Calculated properties

At the PET-OMat-S (machine-learned potential) level, InBSb2 (space group P-4m2) shows a lowest optical phonon frequency at Γ (imaginary shown as negative) of 51.04 cm⁻¹.

At the PBE level, rhombohedral RuCo (space group R-3m) (remark: not the ground state) shows an average DOS within approximately ±0.2 eV of the Fermi level of 1.267 states/eV per atom, a mean carrier speed at the Fermi energy of 4.341 10⁵ m/s, a spin polarisation of the electronic states near the Fermi level of -19.73 % and a largest atomic spin magnetic moment of 1.100 μB.

At the LDA level, trigonal CaMn2SbBi (space group P3m1) (uniaxial strain ε = -0.8% along [11-20]) shows a cell parameter a of 4.239 Å, a lattice parameter c of 7.538 Å, a ρ of 6.842 g/cm³, a nearest-neighbor distance averaged over all atoms of 2.660 Å, a minimum first-shell distance around Ca of 3.082 Å and a maximum first-shell Ca–neighbour separation r_max of 3.154 Å.

According to HSE06@PBE, rhombohedral Li3AlH6 (space group R-3) (uniaxial strain ε = +2% along [0001]) has a computed minimum direct band gap of 4.863 eV.

At the PET-MAD-S 1.6 (machine-learned potential) level, rock-salt CaO (space group Fm-3m) shows a K0 of 108 GPa. Experiment gives CaO (Fm-3m) a bulk modulus of 111.2 GPa (powder).

According to PBEsol, orthorhombic Cd3SeTe2 (space group Immm) has a computed Eg of 0.00 eV.

At the r2SCAN level, rhombohedral Sn3Ge3P8 (space group R3) shows a computed minimum direct band gap of 0.296 eV.

At the LDA level, orthorhombic PbTiO3 (space group Amm2) shows a computed Eg of 2.11 eV.

At the r2SCAN level, monoclinic Y2HfTiO7 (space group Cm) (at 5 GPa) shows a maximum first-shell Y–neighbour separation r_max of 2.554 Å and a volumetric strain of -3.465 %.

At the PBE level, trigonal BaCd2P2 (space group P-3m1) shows a K0 of 51 GPa.

According to PBEsol, cubic Ag2Cu3Se4 (space group P-43m) (remark: doubtful) has an average DOS within approximately ±0.2 eV of the Fermi level of 0.730 states/eV per atom.

According to PBE, tetragonal Cs2NaAuCl6 (space group I4/mmm) (under biaxial strain of +1.2% in the (110) plane) has a strain energy of 0.275 meV per atom and an avg. in-plane stress (+ = tension) of 0.284 GPa.